CsCl-type cesium iodide (No. 221) was studied in PBE, where its volume equals 50.7 Å3/atom. In experiments on it, the volume is 47.62 Å³/atom (diffraction).
Rb4MnCu3F12 (Amm2) was studied in PBE+U, where its a equals 4.193 Å, its unit-cell parameter b equals 8.370 Å and its cell parameter along the c axis equals 16.76 Å.
InGa2As3 (No. 44) (ε_biax = +1% in the (010) plane) was studied in r2SCAN (remark: without LO-TO splitting), where its maximum zone-center phonon frequency (no LO-TO splitting) equals 257 1/cm.
A nanosheet of ordered WSe1.5Te0.5 (uniaxially strained in-plane by +1.5%, normal to a shortest lattice vector) was studied in HSE06@PBE, where its computed VBM–CBM gap equals 2.00 eV.